Compound, Space group, Case, Method, Volume [Å³/atom], expt.
IrCsTe2, R-3m, -, r²SCAN+D3(BJ)-ATM, 30.5, -
Ba3P2Se8, R-3m, -, r2SCAN, 29.5, -
AlPtFeMn, F-43m, -, LDA, 12.4, -
Ba2HfOS3, Immm, -, LAK, 24.8, -
barium fluorozirconate, Cmme, (001)-plane biaxial strain: +1.5%, PBEsol, 15.0, "unstrained BaZrF6 (Cmme): volume 15.02 Å³/atom (293 K, diffraction)"
RbK3Cl4, Cmmm, -, PBEsol, 31.6, -
AuRbKBr3F, Pm, -, PBEsol, 29.3, -
V3Si5Ge, C2, -, PBEsol, 12.7, -